Simulation summary

Formula  Symmetry  System  observed  Functional  Remark  Result
FeB-type TiSi  Pnma  +3% uniaxial strain along [010]  -  MACE-MPA-0 (machine-learned potential)  -  lowest zone-centre optic mode frequency (negative when imaginary) 143.7 1/cm
S  P3221  -  S (Fddd): volume = 25.78 Å³/atom (diffraction)  DFT (PBE)  doubtful  atomic volume 32.3 A^3/atom